{"compound": "Ba2AuAs", "space_group": "No. 225", "method": "r²SCAN+rVV10", "theoretical band gap [eV]": 0.80}
{"compound": "EuHfO3", "space_group": "No. 167", "method": "HSE06", "theoretical band gap [eV]": 2.30}
{"compound": "Cu3PSeS3", "space_group": "No. 7", "experimental value": "Cu3PSeS3 (Pmn21): band gap = 2.06 eV (photoelectrochemical analysis)", "method": "DD-r²SCANH with spin-orbit coupling", "theoretical band gap [eV]": 1.83}
{"compound": "K3P", "space_group": "No. 194", "method": "HSEsol", "theoretical band gap [eV]": 0.84}